r²SCAN run on Ca3SiSe [Imma], -3% biaxial strain in the (001) plane, other dimensions held (remark: without LO-TO splitting) finished: highest-frequency Γ mode without LO–TO splitting = 315 cm⁻¹
GGA-PBEsol run on Mn [Im-3m] finished: DOS within ~0.2 eV of E_F = 2.095 states/eV per atom, ⟨v_F⟩ = 3.227 10⁵ m/s, G_Hill = 65.23 GPa, isotropic Young's modulus in the Voigt–Reuss–Hill (VRH) scheme = 182.8 GPa, stiffness matrix element C11 = 336.2 GPa, stiffness matrix element C12 = 294.3 GPa [experiment: Mn (I-43m): shear modulus 76.4 GPa, Young's modulus 201 GPa (293 K)]
GFN1-xTB (tight binding) run on zirconium(IV) sulfide (ZrS2), two-dimensional structure, in-plane strain: -1.5%, biaxial finished: frequency of the lowest Γ-point optical mode (negative values denote imaginary frequencies) = 142.7 cm⁻¹
revPBE run on fcc nickel finished: Debye characteristic temperature from elastic data = 482.5 K [experiment: Debye temperature 450 K (face-centered cubic, calorimetric, low-temperature specific heat)]
GGA-PBE run on orthorhombic SnHfO4 [Cmmm], +3% biaxial (001) strain at constant perpendicular cell length finished: theoretical VBM–CBM gap = 1.75 eV
MACE-MPA-0 (machine-learned potential) run on cubic Pd2IrFe [Fm-3m] finished: E_form = 0.24 eV/atom
Stillinger-Weber (force field) run on trigonal Cd3S2Te [P3m1] finished: V/N = 27.6 Å^3/atom
GGA-PBE run on monoclinic Bi3Sn6I2Cl [C2/m], P = 0.5 GPa finished: V/N = 34.2 Å^3/atom
MACE-MPA-0+D3(BJ) (machine-learned potential) run on CdSb-type zinc monoantimonide, uniaxial [100] strain of -1% (remark: without LO-TO splitting) finished: highest-frequency Γ mode without LO–TO splitting = 199 cm⁻¹ [experiment: unstrained ZnSb (orthorhombic, Pbca): highest zone-centre phonon 195 cm⁻¹ (single crystal, infrared reflectivity)]
SCAN run on orthorhombic ordered W1.5Mo1.5BP [Amm2] (remark: doubtful: it includes the strain energy of another functional's geometry) finished: E_form = -0.16 eV/atom
GGA-PBEsol run on monoclinic ordered Ta1.5Nb0.5O5 [Pm] finished: V/N = 13.8 Å^3/atom
GGA-PBE run on rhombohedral InNi2Ti2P [R3m] finished: V/N = 15.7 Å^3/atom